compound	symmetry	case	theory	remark	result	experimental value
K3AgH2N2	#160	-	DFT (r2SCAN)	doubtful: it includes the strain energy of another functional's geometry	mixing enthalpy with respect to R3m K2HN and R3m Ag2HN 9.603 meV atom⁻¹	-
GeO2	-	(001)-oriented film, approx. thickness 9 Å, Se instead of the outermost O	DFT-PBE	-	electronic DOS in a window of about ±0.2 eV centered on the Fermi energy 0.362 states/eV per atom	-
B1 InN	-	(110) slab, 6.6 Å thick	DFT-PBE	-	electronic DOS in a window of about ±0.2 eV centered on the Fermi energy 0.192 states/eV per atom	-
HfTiO4	#18	-	DFT-PBEsol	-	a 4.698 Å; b-axis length 5.071 Å; unit cell dimension c 5.616 Å; density ρ 7.206 g/cm3; mean NN distance 1.954 Å; shortest interatomic distance 1.893 Å	HfTiO4 (Pbcn): density 7.21 g/cm³
W2S3Se	Pmn21	neutral S-on-Se antisite, 24-atom cell	PBE+D3(BJ)	-	computed largest energy gap near the Fermi level 0.906 eV; computed HOMO-LUMO gap 0.906 eV	-
2H-WS2	P63/mmc	sheet, 2 layers	DFT-PBEsol	-	electron affinity 4.0 eV	WS2 (R3m): electron affinity 3.62 eV (film, 1 layer, inverse photoemission with UPS)
GaAl4P5	#44	(100) slab, 7.8 Å thick	DFT-PBE	-	electron affinity 4.3 eV	-
Na2Cu2TeO6	C2/m	-	DFT-PBE	-	largest atomic spin magnetic moment 0.556 μ_B	-
CdZn3O4	P3m1	-	DFT-PBE	-	a 3.348 Å; unit cell dimension c 11.01 Å; density ρ 5.788 g/cm3; mean NN distance 2.013 Å; shortest interatomic distance 1.971 Å	-
SiGe2N4	#11	(010) slab, 6.0 Å thick	DFT-PBEsol	-	specific surface energy 2.3 J/m²	-
A15 V3Si	#223	neutral vanadium monovacancy, supercell size: 32 atoms, chemical potential limit: Si-rich	DFT (r2SCAN)	-	defect formation energy 1.6 eV	-
Ga13C2	R-3m	-	PET-MAD-S 1.6 (machine-learned potential)	-	cell volume per atom 19 Å^3/atom	-